Eu2IrGa3 (space group P63/mmc, no. 194) was studied in r2SCAN meta-GGA, where its volume equals 19.8 Å3/atom. When Eu2IrGa3 (P63/mmc) is measured, the volume is 20.23 Å³/atom (293 K, diffraction).

Within r2SCAN meta-GGA, Ag3Mg4F12 (space group Im-3) is found to have a volume of 12.2 Å3/atom.

TiV2O4 (space group Cmmm, no. 65) was studied in r2SCAN+U, where its volume equals 11.1 Å3/atom.

SrH(OH) (space group P4/nmm, no. 129) was studied in r2SCAN meta-GGA, where its volume equals 11.4 Å3/atom.

tetragonal NiRh2O4 was studied in r2SCAN meta-GGA, where its volume equals 10.9 Å3/atom.

Within r2SCAN+U, CoF3 (space group C2/c, no. 15) is found to have a volume of 12.0 Å3/atom. Experimentally, CoF3 (R-3c) has a volume of 12.09 Å³/atom (diffraction).

Pr2Ni (space group Pnma, no. 62) (spin polarization neglected) was studied in r2SCAN meta-GGA, where its volume equals 26.2 Å3/atom.

NaBiTi2O6 (space group R3, no. 146) was studied in r2SCAN meta-GGA, where its volume equals 11.8 Å3/atom.

Within r2SCAN meta-GGA, Sm3Mg2Al (space group P-3m1) is found to have a volume of 27.1 Å3/atom.

Within r2SCAN meta-GGA, CaBeO2 (space group I-42d, no. 122) is found to have a volume of 10.1 Å3/atom.

Cu2In2Se3S (space group C2, no. 5) was studied in r2SCAN meta-GGA, where its volume equals 23.6 Å3/atom.

Within HSE06+D3, C15H8O2NF3 (space group Cc, no. 9) is found to have a volume of 10.5 Å3/atom.

Within r2SCAN meta-GGA, orthorhombic CaCl2 (space group Pnnm) is found to have a volume of 28.1 Å3/atom. When CaCl2 (Pnnm) is measured, the volume is 28.09 Å³/atom (diffraction).

Ag2Al2Te3Se (space group C2, no. 5) was studied in r2SCAN meta-GGA, where its volume equals 29.1 Å3/atom.

Dy2PdGe (space group P21/m, no. 11) was studied in r2SCAN meta-GGA, where its volume equals 22.7 Å3/atom.

Cu2Te3 (space group C2/m, no. 12) was studied in optB86b-vdW, where its volume equals 23.1 Å3/atom.